{"formula": "wurtzite Si₀.₅Ge₀.₅", "xc": "SCAN", "remark": "doubtful: it includes the strain energy of another functional's geometry", "energy of formation [eV per atom]": 0.0}
{"formula": "Hf₃WCN₃", "sg": "P4mm, tetragonal", "xc": "PET-OMAD-S (machine-learned potential)", "energy of formation [eV per atom]": -1.3}
{"formula": "RhSb₃ (rhodium antimonide)", "sg": "Im3̄, cubic", "xc": "PET-OMat-S (machine-learned potential)", "energy of formation [eV per atom]": -0.4, "experiment": "formation enthalpy -140 kJ/mol, or -0.35 eV per atom (give or take 0.022, by direct synthesis calorimetry)"}
{"formula": "Hf₂Nb₂CN₃", "sg": "R3̄m, rhombohedral", "xc": "GGA-PBEsol", "energy of formation [eV per atom]": -1.4}
{"formula": "VPt₂Te₆ (vanadium platinum telluride)", "case": "free-standing 2D crystal", "xc": "vdW-DF-cx", "energy of formation [eV per atom]": -0.1}
{"formula": "ordered Ga₀.₅Al₀.₅N", "sg": "R3m, rhombohedral", "xc": "SevenNet-0 (machine-learned potential)", "energy of formation [eV per atom]": -1.0}
{"formula": "KAlZr₂O₆ (potassium aluminum zirconium oxide)", "sg": "Amm2, orthorhombic", "xc": "MACE-MPA-0 (machine-learned potential)", "energy of formation [eV per atom]": -2.9}
{"formula": "Ti-Cu-In-Al compound TiCuInAl", "sg": "P4mm, tetragonal", "xc": "DFT-LDA", "remark": "doubtful: it includes the strain energy of another functional's geometry", "energy of formation [eV per atom]": -0.2}
{"formula": "La-Pt compound LaPt₅", "sg": "P6/mmm, hexagonal", "xc": "GGA-PBEsol", "energy of formation [eV per atom]": -0.7}
{"formula": "Fe-Co-Pt compound Fe₅Co₃Pt₂", "sg": "P4/mmm, tetragonal", "xc": "PW91", "remark": "doubtful: it includes the strain energy of another functional's geometry", "energy of formation [eV per atom]": -0.1}
{"formula": "VGeSn", "sg": "Fdd2, orthorhombic", "xc": "PW91", "remark": "doubtful: it includes the strain energy of another functional's geometry", "energy of formation [eV per atom]": 0.1}
{"formula": "K₂TiMoO₆ (potassium titanium molybdenum oxide)", "sg": "P4/mmm, tetragonal", "xc": "GGA-PBEsol", "energy of formation [eV per atom]": -2.4}